Simulation summary

GaScTeS2 (space group P-3m1, No. 164) by HSE06+D3 => volume per atom 24 Å3/atom
δ′-LiAl3 (space group Pm-3m) by r²SCAN => volume per atom 16 Å3/atom
Ga4Re24Ta (space group I-43m, No. 217) by r²SCAN => volume per atom 15 Å3/atom
BeRb2SiO4 (space group P63mc, No. 186) by r²SCAN => volume per atom 14 Å3/atom
IrNa2N (space group Cmcm, No. 63) by r²SCANh => volume per atom 17 Å3/atom
Ir3Os8Mn2Hf11 (space group P-3m1, No. 164) by r²SCAN => volume per atom 17 Å3/atom
Ta2Al3Gd4TlO16 (space group Pc, No. 7) by r²SCAN+rVV10 => volume per atom 12 Å3/atom
Ta3SbSe3 (space group P63/m, No. 176) by r²SCAN+rVV10 => volume per atom 23 Å3/atom
Ga5MgCa6 (space group Cmmm, No. 65) by r²SCAN => volume per atom 25 Å3/atom
PtCa4 (space group P4/nbm, No. 125) by r²SCAN => volume per atom 34 Å3/atom
Ni2TiMgSb2 (space group I-42d, No. 122) by HSE => volume per atom 17 Å3/atom
SiAsSe (space group Pnna, No. 52) by HSE06+D3 => volume per atom 24 Å3/atom
Cu3ZnInSnO6 (space group C2) by HSE => volume per atom 13 Å3/atom
CuIn2Al2F15 (space group R-3c) by r²SCAN+rVV10 => volume per atom 12 Å3/atom
Y3TlO6 (space group R-3, No. 148) by r²SCAN => volume per atom 15 Å3/atom
AgTmGe (space group P-62m, No. 189) by r²SCAN => volume per atom 20 Å3/atom
Ir2Co (space group P63/mmc, No. 194) by r²SCAN => volume per atom 13 Å3/atom
W(N3)6 (space group P-3) by HSE06+D3 => volume per atom 15 Å3/atom
Ga23Si2As12P11 (space group P3m1, No. 156) by HSE => volume per atom 22 Å3/atom
AlSc3Mn2O8 (space group P4332, No. 212) by r²SCANh => volume per atom 12 Å3/atom
KCo2Ge2 (space group I4/mmm) by r²SCAN => volume per atom 19 Å3/atom
Pd9Hf3K2As3P4 (space group Pm, No. 6) by r²SCAN+rVV10 => volume per atom 17 Å3/atom
CuLuTeSe (space group P3m1, No. 156) by r²SCAN => volume per atom 25 Å3/atom
aluminum antimonide by r²SCANh => volume per atom 29 Å3/atom; vs expt.: volume 28.86 Å³/atom (diffraction)
ordered BSe0.5S0.5 (space group P21/m, No. 11) by HSE => volume per atom 17 Å3/atom
Y5Th3O13 (space group R-3) by BEEF-vdW => volume per atom 16 Å3/atom
TaSr4N4 (space group P-1, No. 2) by r²SCAN => volume per atom 20 Å3/atom
Ag2SrGeS4 (space group I222, No. 23) by r²SCAN+rVV10 => volume per atom 22 Å3/atom
Au3Pt6Ni4V (space group P4/mmm, No. 123) by r²SCAN => volume per atom 14 Å3/atom
Mo3W2Pd2N3 (space group P3m1, No. 156) by r²SCAN => volume per atom 12 Å3/atom
Mg3Ca3Te2O12 (space group Ia-3d, No. 230) by r²SCAN => volume per atom 13 Å3/atom
Zn6ZrHf5 (space group Cmmm, No. 65) by r²SCAN => volume per atom 18 Å3/atom